Calculated properties

Calculations on As₂Be₂GeP₂Sn (C2, monoclinic) with GGA-PBEsol (remark: without LO-TO splitting) yield a maximum zone-center phonon frequency (no LO-TO splitting) of 585 cm⁻¹.

Calculations on CuMg₂Pt₃ (P3̄m1, trigonal) with MACE-MPA-0 (machine-learned potential) (remark: without LO-TO splitting) yield a maximum zone-center phonon frequency (no LO-TO splitting) of 298 cm⁻¹.

With PET-MAD-S 1.6 (machine-learned potential), we obtain for PSiTl (R3m, rhombohedral) (remark: without LO-TO splitting) a maximum zone-center phonon frequency (no LO-TO splitting) of 462 cm⁻¹.

With PBEsol+D3(BJ), we obtain for hexagonal TeZn (P6₃mc, hexagonal) (under biaxial strain of +3% in the (112̄0) plane) (remark: without LO-TO splitting) a maximum zone-center phonon frequency (no LO-TO splitting) of 192 cm⁻¹. In experiments on unstrained TeZn (zinc blende, F-43m), the highest zone-centre phonon is 177 cm⁻¹ (single crystal, 300 K, off-resonance Raman).

With GGA-PBEsol, we obtain for Ge5Si2C (P3m1) (+1.5% uniaxial strain along [11-20], other dimensions held) (remark: without LO-TO splitting) a maximum zone-center phonon frequency (no LO-TO splitting) of 726 cm⁻¹.

With SG4, we obtain for stannite Cu₂GeTe₄Zn (remark: without LO-TO splitting) a maximum zone-center phonon frequency (no LO-TO splitting) of 224 cm⁻¹.

With r²SCAN, we obtain for Cs2TaOF5 (I4mm) (remark: without LO-TO splitting) a maximum zone-center phonon frequency (no LO-TO splitting) of 882 cm⁻¹.

With LDA, we obtain for BrCl₂In (C2/m, monoclinic) (remark: without LO-TO splitting) a maximum zone-center phonon frequency (no LO-TO splitting) of 286 cm⁻¹.

Calculations on InTi₃ (I4/mmm, tetragonal) with r²SCAN (remark: without LO-TO splitting) yield a maximum zone-center phonon frequency (no LO-TO splitting) of 270 cm⁻¹.

With r²SCAN, we obtain for Sr2ScRuO6 (Fm-3m) (remark: not the ground state; without LO-TO splitting) a maximum zone-center phonon frequency (no LO-TO splitting) of 831 cm⁻¹.

With r²SCAN, we obtain for ordered HgSe₀.₈Te₀.₂ (R3m, rhombohedral) (remark: without LO-TO splitting) a maximum zone-center phonon frequency (no LO-TO splitting) of 172 cm⁻¹.

Calculations on CoPd2Ni (P4/mmm) with EAM (force field) (remark: without LO-TO splitting) yield a maximum zone-center phonon frequency (no LO-TO splitting) of 257 cm⁻¹.